{"formula": "cubic Ba₄MnFe₃O₁₂", "sg": "Im3̄, No. 204", "xc": "DFT (PBE)", "magnetization M [μ_B/atom]": 0.45}
{"formula": "monoclinic PH₅Cl₄", "sg": "Cm, No. 8", "xc": "r²SCAN+rVV10", "magnetization M [μ_B/atom]": 0.00}
{"formula": "cubic Rb₂NaPbF₆", "sg": "Fm3̄m, No. 225", "xc": "r2SCAN meta-GGA", "magnetization M [μ_B/atom]": 0.00}
{"formula": "K4Sc3Ti2S10", "sg": "C2/m", "xc": "DFT (PBEsol)", "remark": "the magnetic order is undecided", "magnetization M [μ_B/atom]": 0.05}
{"formula": "cubic Cs₂MgHgF₆", "sg": "Fm3̄m, No. 225", "xc": "HSE06 hybrid DFT", "magnetization M [μ_B/atom]": 0.00}
{"formula": "orthorhombic RhPtGa", "sg": "Pnma, No. 62", "xc": "r2SCAN meta-GGA", "magnetization M [μ_B/atom]": 0.11}
{"formula": "tetragonal Cs₃Fe₂Ti₂O₈", "sg": "P4̄, No. 81", "xc": "DFT (PBE)", "magnetization M [μ_B/atom]": 0.00}
{"formula": "tetragonal Pa₂N₂Po", "sg": "I4/mmm, No. 139", "xc": "r2SCAN meta-GGA", "remark": "the magnetic order is undecided", "magnetization M [μ_B/atom]": 0.40}
{"formula": "hexagonal Hf₂Zr₃N", "sg": "P6₃/mmc, No. 194", "xc": "r2SCAN meta-GGA", "magnetization M [μ_B/atom]": 0.00}
{"formula": "TlBaO2Br", "sg": "C2/m", "xc": "r2SCAN meta-GGA", "magnetization M [μ_B/atom]": 0.00}
{"formula": "Sr2Cu2ThSe5", "sg": "C2/m", "xc": "r²SCAN+rVV10", "magnetization M [μ_B/atom]": 0.00}
{"formula": "orthorhombic Hf₂BN", "sg": "Cmcm, No. 63", "xc": "DFT (PBE)", "magnetization M [μ_B/atom]": 0.00}
{"formula": "tetragonal UPS", "sg": "P4/nmm, No. 129", "xc": "DFT (PBE)", "magnetization M [μ_B/atom]": 0.72, "expt.": "saturation moment per atom = 0.3467 μB (5 K, spontaneous moment from easy-axis magnetisation)"}
{"formula": "KRuF5", "sg": "C2/m", "xc": "r2SCAN meta-GGA", "magnetization M [μ_B/atom]": 0.00}
{"formula": "cubic TaW₂Ga", "sg": "Fm3̄m, No. 225", "xc": "r2SCAN meta-GGA", "magnetization M [μ_B/atom]": 0.00}
{"formula": "orthorhombic Sr₄FeO₅", "sg": "Pmn2₁, No. 31", "xc": "r²SCAN+U", "magnetization M [μ_B/atom]": 0.00}
{"formula": "cubic Sr₂NiMnO₆", "sg": "Fm3̄m, No. 225", "xc": "r2SCAN meta-GGA", "magnetization M [μ_B/atom]": 0.38}
{"formula": "Mn6GaAlC2", "sg": "P4/mmm", "xc": "r2SCAN meta-GGA", "magnetization M [μ_B/atom]": 0.00}
{"formula": "cubic ZrAuIn", "sg": "F4̄3m, No. 216", "xc": "r2SCAN meta-GGA", "magnetization M [μ_B/atom]": 0.00}
{"formula": "monoclinic Rb₂Co₃O₂(SO₄)₂", "sg": "C2/m, No. 12", "xc": "r2SCAN meta-GGA", "magnetization M [μ_B/atom]": 0.18}
{"formula": "triclinic MnVMoO₆", "sg": "P1, No. 1", "xc": "r2SCAN meta-GGA", "magnetization M [μ_B/atom]": 0.00}
{"formula": "orthorhombic NaLiCa₂F₆", "sg": "Cmc2₁, No. 36", "xc": "r2SCAN meta-GGA", "magnetization M [μ_B/atom]": 0.00}
{"formula": "orthorhombic CaNiSi", "sg": "Pnma, No. 62", "xc": "r2SCAN meta-GGA", "magnetization M [μ_B/atom]": 0.00}
{"formula": "tetragonal AgInI₄", "sg": "I4̄, No. 82", "xc": "r2SCAN meta-GGA", "magnetization M [μ_B/atom]": 0.00}
{"formula": "cubic Gd₂C", "sg": "Fd3̄m, No. 227", "xc": "r2SCAN meta-GGA", "magnetization M [μ_B/atom]": 5.31, "expt.": "Gd2C (anti-CdCl2-type layered rhombohedral, R-3m): saturation moment per atom = 5.2 μB (single crystal, 2 K, vibrating sample magnetometry)"}
{"formula": "hexagonal ThMnCo₄", "sg": "P6̄m2, No. 187", "xc": "r2SCAN meta-GGA", "magnetization M [μ_B/atom]": 1.50}
{"formula": "monoclinic Cu₂HgPdO₄", "sg": "C2, No. 5", "xc": "r2SCAN meta-GGA", "magnetization M [μ_B/atom]": 0.00}
{"formula": "Rb2Ni2F9", "sg": "Pm-3m", "xc": "r²SCAN+U", "magnetization M [μ_B/atom]": 0.00}
{"formula": "trigonal MnCoSb₂", "sg": "P3̄m1, No. 164", "xc": "r²SCAN+rVV10", "magnetization M [μ_B/atom]": 1.08}
{"formula": "orthorhombic Yb₂Ga₃Pb₃", "sg": "Pmmm, No. 47", "xc": "r2SCAN meta-GGA", "magnetization M [μ_B/atom]": 0.00}
{"formula": "cubic Tm₂ZnIn", "sg": "Fm3̄m, No. 225", "xc": "r2SCAN meta-GGA", "remark": "4f moments left out", "magnetization M [μ_B/atom]": 0.00}
{"formula": "cubic NaLi₂Pb", "sg": "Fm3̄m, No. 225", "xc": "r2SCAN meta-GGA", "magnetization M [μ_B/atom]": 0.00}